β-Al2TiO5 in Cmcm
functional: r2SCAN+D3(BJ)
cell volume per atom: 10.1 A^3/atom

VMoPt4 in Pmmm
functional: PBEsol
cell volume per atom: 14.5 A^3/atom

orthorhombic strontium stannate (SrSnO3) in Imma, orthorhombic
functional: PBEsol
cell volume per atom: 13.2 A^3/atom
measured: SrSnO3 (Pnma): volume = 13.13 Å³/atom (diffraction)

beta-AlCo
functional: EAM (force field)
cell volume per atom: 13.1 A^3/atom